formula; symmetry; system; theory; remark; WF [eV]; measured
ScTaGe4; F222; (110) surface, 8.9 Å film; DFT-LDA; -; 4.11; -
Pt2GeSi; -; (100) film, about 7 Å thick (on the ordered crystal's own axes), with Pd for the outermost Ge; DFT-LDA; -; 5.16; -
WSi2; -; (001)-oriented film, thickness ≈ 12 Å, As substituted for the outermost Si; DFT (PBE); -; 4.94; -
BiSbSTe2; R3m; sheet, 3 layers; PBE+D3(BJ); doubtful; 4.01; -
TaNb2N3(10-10); #189; film thickness 13.4 Å; DFT (PBE); -; 3.98; -
WN(10-10); #186; film thickness 10.1 Å; r2SCAN meta-GGA; -; 4.88; WN (phase not stated): work function 5 eV
Si2CGe(11-20); #160; film thickness 10.1 Å; DFT-LDA; -; 4.57; -
TaWMo(010); #42; film thickness 4.6 Å; DFT (PBE); -; 4.56; -
C49 ZrSi2(110); -; film thickness 7.1 Å; DFT (PBE); -; 3.10; ZrSi2 (Cmcm): work function 4.1 eV
Ti2SiGe; C2/m; (010) surface, 7.3 Å film; DFT (PBEsol); -; 4.05; -
Ge4S2SeTe; -; neutral Ge_Te center in a sheet, calculated in a cell of 32 atoms; r2SCAN+rVV10; -; 4.49; -
face-centered cubic Pd(111); -; film thickness 11.2 Å; DFT (PBE); -; 5.22; work function 5.55 eV ((111) face)
CoNiB; Ima2; (010) surface, 9.9 Å film; DFT (PBE); -; 4.25; -
CaNi2Ge2(100); #139; film thickness 4.0 Å; DFT (PBE); -; 3.71; -
full-Heusler TiCo2Sn(110); -; film thickness 8.5 Å; DFT (PBEsol); -; 4.33; -
Hf4N3(100); #139; film thickness 6.7 Å; DFT (PBEsol); -; 2.82; -
MoGeSi(100); #65; film thickness 9.3 Å; DFT (PBE); -; 4.25; -
Sn2GeTe4Se2; -; 2D form; DFT (PBEsol); -; 5.16; -
SrSi2; -; (001)-oriented film, approximately 8 Å thick; DFT (PBEsol); -; 3.64; -
MgAg(11-20); #166; film thickness 7.5 Å; DFT-LDA; -; 3.96; -
Mg3Cd; -; (111)-oriented film, thickness ≈ 13 Å, Li substituted for the outermost Cd; RPBE; -; 3.30; -
Ni3Ga4(001); #12; film thickness 4.6 Å; DFT (PBEsol); -; 4.53; -
ScCu2N2Cl(11-20); #187; film thickness 9.5 Å; r2SCAN meta-GGA; -; 4.77; -
YRu2Si2(100); #139; film thickness 8.3 Å; rev-vdW-DF2; -; 4.64; -
fluorite-type LaH2(110); #225; film thickness 4.0 Å; revPBE+D3(BJ); -; 1.88; -
WAl5(10-10); #182; film thickness 12.8 Å; revPBE; -; 3.83; -
W; Pm-3n; (001) surface, 5.7 Å film; DFT (PBEsol); -; 4.24; W (Im-3m): work function 4.5 eV (single crystal, (001) face, photoemission)
Pt2Mo-type VNi2; Immm; (001) surface, 7.4 Å film; r2SCAN meta-GGA; -; 4.99; -
AgCuNiSn; F-43m; (110) surface, 6.6 Å film; DFT-LDA; -; 4.90; -
ullmannite-type PdSbTe(001); -; film thickness 10.0 Å; optB86b-vdW; -; 4.71; -
NbW2S4Se2; #8; 2D form, 2-layer stack; PBE+D3(BJ); doubtful; 5.79; -
L10 NiFe(110); #123; film thickness 3.5 Å; r2SCAN meta-GGA; -; 4.58; -